Computed values

ordered InTe0.5S0.5 [Fmmm] | PET-MAD-S 1.6 (machine-learned potential) | cell volume per atom: 29.9 A^3/atom
CoPdNi2 [R3m] | DFT (PBE) | cell volume per atom: 12.2 A^3/atom
SmVB4 [Pbam] | DFT (PBE) | lattice parameter along the a axis: 6.063 Å | b-axis lattice constant: 11.74 Å | lattice constant c: 3.515 Å
Sc3CdB [Pm-3m], 6 GPa | DFT (r2SCAN) | cell volume per atom: 19.5 A^3/atom
ScSbTe3 [C2] | DFT-LDA (remark: doubtful: the gap is so narrow that the bands may be inverted) | electron effective mass: 0.21 m_0
Lu2ScAlO6 [I4/m], 4 GPa | mBJ (remark: doubtful) | hole effective mass (harmonic mean over directions): 1.545 m_0
TiNb2MoCo8 [P-4m2] | DFT (r2SCAN) (remark: doubtful) | theoretical band gap: 0.00 eV
CuSn3 [C2/m], 6 GPa | DFT (PBEsol) | d_max from Cu to its first coordination shell: 2.634 Å | volume change: -7.488 %
Ga4N3F3 [C2] | DFT-LDA | hole effective mass (harmonic mean over directions): 1.132 m_0
Cs2CuScCl6 [P-3m1] | PET-OMAD-S (machine-learned potential) | C44: 4.05 GPa
Ga4N3P [P-6m2] | HSE06@PBE | theoretical minimum vertical band gap: 0.958 eV
hexagonal Ti5Si3 | DFT (PBE) | ρ_calc: 4.341 g/cm3 | average nearest-neighbor distance ⟨dNN⟩: 2.566 Å | lattice parameter along the a axis: 7.465 Å | lattice constant c: 5.130 Å | d_avg (Ti site to first-shell neighbours): 2.900 Å [experiment: density 4.32 g/cm³ (hexagonal, X-ray density), a = 7.465 Å (hexagonal)]
cubic AgTaO3 | DFT (r2SCAN) | cell volume per atom: 12.4 A^3/atom [experiment: AgTaO3 (R3c): volume 12.10 Å³/atom (diffraction)]
ordered CuAl0.5Ga0.5O2 [Imm2], under biaxial strain of +1% in the (001) plane, other dimensions fixed | DFT (r2SCAN) | strain energy Es: 3.024 meV per atom | average in-plane stress (σxx + σyy)/2 (tensile > 0): 4.917 GPa
ordered GaP0.125As0.75Sb0.125 [Pmm2], -2% (001) biaxial strain | DFT (PBEsol) | cell volume per atom: 22.5 A^3/atom
CrTe2, sheet | DFT (PBEsol) (remark: not the ground state) | net spin moment: 0.79 μB/atom